alpha-PbO2-type SnO2 (Pbcn)
functional: DFT-HSE06
longest Sn bond length in the first coordination shell: 2.106 angstrom

Cu₇Zn (Fm-3m)
functional: MACE-MPA-0 (machine-learned potential)
lowest zone-centre optic mode frequency (negative when imaginary): 102.2 cm-1

tellurium (C2/c)
functional: r2SCAN+D3(BJ)
average distance from the Te site to its 2 nearest neighbors: 2.766 angstrom

SnWSeS₃, two-dimensional crystal, on the lattice of WReSeS3
functional: r2SCAN+rVV10
DOS near EF (about ±0.2 eV): 0.438 states/eV per atom

TaRb₂FrTe₄ (I-42m), I222 order
functional: DFT-HSE06
computed energy gap: 2.09 eV

ZrScMg (I4mm)
functional: MS0
DOS near EF (about ±0.2 eV): 0.766 states/eV per atom
avg. Fermi velocity vF: 2.713 10⁵ m/s

Mg₆Si₂NF (Fm-3m)
functional: PET-MAD-S 1.6 (machine-learned potential)
V/N: 15.3 Å³ per atom

ZnHgCd₂Te₄ (Cm), +3% shear strain between [001] and [010]
functional: PET-MAD-S 1.6 (machine-learned potential)
ΔE vs. the undeformed cell: 1.419 meV per atom
shear stress τ: 0.484 GPa

NaBaAgHfS4 (P-42c)
functional: DFT-HSE06
photon energy at which the absorption coefficient reaches 10 μm⁻¹: 3.835 eV
spectral reflectance at 589 nm: 15.28 %
RI at 589 nm: 2.284
589 nm extinction coefficient: 0.000
RI at 193 nm: 2.106
193 nm extinction coefficient: 1.466

TiSe₅ (Cmcm), +2.4% biaxial strain in the (010) plane, other dimensions held
functional: r2SCAN+D3(BJ)
spectral reflectance at 589 nm: 44.74 %
RI at 589 nm: 2.517
589 nm extinction coefficient: 2.419
RI at 193 nm: 1.095
193 nm extinction coefficient: 1.368

Cu₂CeSi₂ (I4/mmm), at 4 GPa
functional: DFT-r2SCAN
computed energy gap: 0.00 eV
observed: Cu2CeSi2 (I4/mmm) at ambient pressure: band gap = 0 eV (a metal, no gap)

Hf2Ti2MoIr3 (I-4m2), +1% biaxial strain in the (001) plane, other dimensions held
functional: DFT-PBEsol
remark: doubtful: the average over energy may be far from the value at the Fermi level itself, and can even change the other way
DOS near EF (about ±0.2 eV): 0.484 states/eV per atom

CrLiS₂ (P-3m1)
functional: WC
remark: not the ground state
V/N: 15.4 Å³ per atom
observed: volume = 15.57 Å³/atom (diffraction)

Ca2NbO4 (I4/mmm)
functional: DFT-HSE06
DOS near EF (about ±0.2 eV): 0.357 states/eV per atom

Ni₂Ca₂O₅ (P4/mmm), +3.6% biaxial strain in the (110) plane
functional: WC
DOS near EF (about ±0.2 eV): 0.643 states/eV per atom

Li2SnF6 (P321)
functional: DFT-PBEsol
effective mass of electrons: 0.78 m₀

MnFeS₃ (P2₁/m)
functional: DFT-PBEsol
magnetic moment per atom: 0.67 Bohr magnetons per atom

RuPt4NiSi4 (Amm2)
functional: DFT-PBEsol
remark: doubtful
DOS near EF (about ±0.2 eV): 0.407 states/eV per atom

Sc₃As₂Se (P-3m1)
functional: PET-MAD-S 1.6 (machine-learned potential)
bulk modulus B: 82 GPa

Pt₃SSe₅ (P31m), +1.5% uniaxial strain along [11-20]
functional: r2SCAN+D3(BJ)
V/N: 20.6 Å³ per atom

CoCr₃ (Pm-3n)
functional: mBEEF
magnetic moment per atom: 0.67 Bohr magnetons per atom

Bi₄Sc₂Ba₃ (C2/m), -0.75% biaxial strain in the (100) plane
functional: DFT-r2SCAN
longest Sc bond length in the first coordination shell: 3.005 angstrom
relative change in the (100) interplanar spacing: 0.602 %

Al₂In₂P₃Sb (Cm), on the lattice of Ga2Al2P3Sb
functional: DFT-HSE06
computed energy gap: 0.95 eV

SnPbCd2Br4I4 (P-1), +0.75% biaxial strain in the (100) plane
functional: r2SCAN+rVV10
V/N: 35.8 Å³ per atom